PET-OMAD-S (machine-learned potential) predicts that the Ru<sub>2</sub>PSb (010) surface (space group Pmn2<sub>1</sub>) (t<sub>film</sub> = 6.5 Å) has a surface energy of 1.37 J/m2.
optB88-vdW gives ZrMo<sub>2</sub>WTe<sub>8</sub> (space group Pm) (remark: doubtful: it includes the strain energy of another functional's geometry) an energy of formation of -0.24 eV/atom.
PBEsol predicts that a Se substitutional on Te (Se<sub>Te</sub>) in NiAs-type magnesium telluride (sublattice concentration 1/24) has a theoretical widest gap near the Fermi level of 0.892 eV and a theoretical gap between filled and empty levels of 0.892 eV. Measurements on undoped MgTe (F-43m) find a band gap of 3.67 eV (2 K).
PBE+D3(BJ) predicts that Bi<sub>4</sub>S<sub>3</sub>Te<sub>3</sub> (space group P1) has a lattice constant a of 4.190 Å, a lattice constant b of 7.239 Å and a lattice constant c of 9.905 Å.
LDA predicts that a (111)-oriented slab of tantalum (roughly 10 Å in thickness, outermost Ta sites occupied by Ti) has a density of states within about 0.2 eV of the Fermi level of 1.397 states/eV per atom.
r2SCAN gives a Ga substitutional on Si (Ga<sub>Si</sub>) in WGeSi (space group I4mm) (sublattice concentration 1/9) a density of states within about 0.4 eV of the Fermi level of 0.194 states/eV per atom.
PBEsol gives the FeW<sub>3</sub> (110) surface (space group Fm-3m) (t<sub>film</sub> = 8.7 Å) a mean distance to the nearest neighbour of 2.591 Å, a distance between the film's outermost nuclei of 6.480 Å and a shortest distance between two atoms of 2.540 Å.
SCAN gives the Cd<sub>5</sub>S<sub>3</sub>Se<sub>2</sub> (11-20) surface (space group R3m) (t<sub>film</sub> = 8.4 Å) a theoretical band gap of 1.93 eV.
PBE predicts that the MnFeNi<sub>2</sub> (110) surface (space group Pmmm) (t<sub>film</sub> = 4.2 Å) has a net moment of 2.09 μB/atom.
PBEsol gives a Bi substitutional on S (Bi<sub>S</sub>) (next to 3 Cd and 1 Hg) in Cd<sub>2</sub>Hg<sub>4</sub>S<sub>3</sub>Te<sub>3</sub> (space group P3m1) (sublattice concentration 1/9) a theoretical gap between filled and empty levels of 0.000 eV.
PET-OMat-S (machine-learned potential) predicts that the YNiAl (10-10) surface (space group P-62m) (t<sub>film</sub> = 18.1 Å) has a surface energy of 1.39 J/m2.
PBEsol gives BaGa2Au3 (space group P-3m1) (remark: doubtful: the cell and its end members may not have kept one structure) an energy of mixing from BaGa5 and BaAu5 in the P6/mmm structure of -196.4 meV/atom.
PBE predicts that a Ga substitutional on Zn (Ga<sub>Zn</sub>) (site 5 of 5) in Zn<sub>5</sub>S<sub>4</sub>Se (space group Cm) (sublattice concentration 1/15) (remark: doubtful: the moment doesn't fit the electron count, so bands are partly filled on this k-mesh) has a net spin moment of the cell of 0.875 μB and a largest spin moment on one atom of 0.237 μB.
PBEsol predicts that a (110)-oriented slab of potassium chloride (roughly 8 Å in thickness, outermost K sites occupied by Rb) has an ionization energy of 5.32 eV.
PBE gives YScGaAl<sub>3</sub>N<sub>6</sub> (space group C2) an energy of formation of -1.09 eV/atom.
AM05 predicts that the (110) surface of V5S4 (space group I4/m) (6.3 Å film) has a theoretical band gap of 0.00 eV.
MACE-MPA-0 (machine-learned potential) gives the TiNbO<sub>4</sub> (100) surface (space group I-4m2) (t<sub>film</sub> = 3.9 Å) a surface energy of 0.65 J/m2.
WC predicts that a neutral vacant Pb site (Va<sub>Pb</sub>) in rock salt lead telluride (32 atoms/cell) (remark: doubtful) has a net spin moment of the cell of 0.001 μB.
PBE gives the H-lanthanum borate (010) surface (t<sub>film</sub> = 10.3 Å) a theoretical band gap of 3.65 eV.
revPBE gives the (100) surface of Pb4Se3Te (space group C2/m) (21.4 Å film) (remark: doubtful: it includes the strain energy of another functional's geometry) a surface energy of 0.33 J/m2.
PBEsol gives a neutral vacant Cd site (Va<sub>Cd</sub>) in Cd<sub>2</sub>NF (space group R-3m) (28 atoms/cell) (remark: doubtful) a density of states within about 0.4 eV of the Fermi level of 0.245 states/eV per atom.
PBEsol gives Pb substituting for Ag in AuAgTe4 (space group P2/c) (1 in 4) a lattice constant a of 8.876 Å, a lattice constant b of 4.329 Å, a lattice constant c of 10.28 Å, a mean distance from the doped site to its 6 nearest neighbours of 3.087 Å and a change in volume per atom of 1.146 %.
PBEsol gives a Sr-on-Rb substitution (Sr(Rb)) in ordered Cs0.5Rb0.5SbO3 (space group Fm-3m) (1-in-4 replacement) a substitution energy of -5.01 eV.
PBEsol predicts that a neutral vacant Pt site (Va<sub>Pt</sub>) in L12 MnPt<sub>3</sub> (32 atoms/cell) has a density of states within about 0.4 eV of the Fermi level of 0.865 states/eV per atom, a spin polarisation near the Fermi level of 30.50 % and a largest spin moment on one atom of 3.777 μB.